First-principles data

crystal; symmetry; system; functional; remark; result; experiment
TaW3S4Se4; P3m1; -0.5% uniaxial strain along [1-100]; DFT-r2SCAN; -; density of states within about 0.4 eV of the Fermi level 0.186 states/eV per atom; -
tetragonal BiMg2Rb2Sb; P4mm; uniaxial ε_[001] = +2%, ε⊥ = 0; HSE06@PBE; -; theoretical smallest direct gap 1.154 eV; -
hexagonal potassium zinc telluride K6ZnTe4; P63mc; -; DFT-PBE; -; volume 40.2 Å³/atom; -
In6P4SbAs; C2; -; GFN1-xTB (tight binding); -; volume 27.8 Å³/atom; -
monoclinic niobium arsenide NbAs2; C2/m; -; DFT (LDA); -; volume 17.5 Å³/atom; volume = 18.01 Å³/atom (295 K, diffraction)
monoclinic gallium aluminum arsenide Ga3AlAs4; Pc; -; HSE06@PBE; -; theoretical band gap 1.43 eV; Ga0.75Al0.25As (alloy, F-43m): band gap = 1.81 eV (film, 300 K, direct, reflectivity)
4H-S2Sn; P63mc; -; PBE+D3; -; theoretical band gap 0.87 eV; band gap = 2.22 eV (4-layer polytype, optical absorption)
monoclinic MoNbS2Se2; Cm; -; PET-MAD-S 1.6 (machine-learned potential); doubtful: it includes the strain energy of another functional's geometry; formation energy -0.97 eV/atom; -
monoclinic intermetallic PtAuSn6Bi2; C2; -; MACE-MPA-0 (machine-learned potential); -; bulk modulus 50 GPa; -
CdS; P63mc; at 4.5 GPa; PBE0@PBE; -; theoretical band gap 2.80 eV; CdS (zincblende, F-43m) at ambient pressure: band gap = 2.4 eV (300 K, direct)
rock-salt NY; -; -; PET-MAD-S 1.6 (machine-learned potential); -; "longitudinal speed of sound in a polycrystal 7.316 km/s; transverse speed of sound in a polycrystal 4.565 km/s; elastic Debye temperature 610.3 K"; -
orthorhombic intermetallic MnFe2Co3; Cmmm; -; PET-OMat-S (machine-learned potential); -; "shear modulus (Hill average) 88.19 GPa; Young's modulus (Hill average) 225.4 GPa; Poisson's ratio (Hill average) 0.278; longitudinal speed of sound in a polycrystal 5.928 km/s; transverse speed of sound in a polycrystal 3.288 km/s; elastic Debye temperature 481.0 K"; -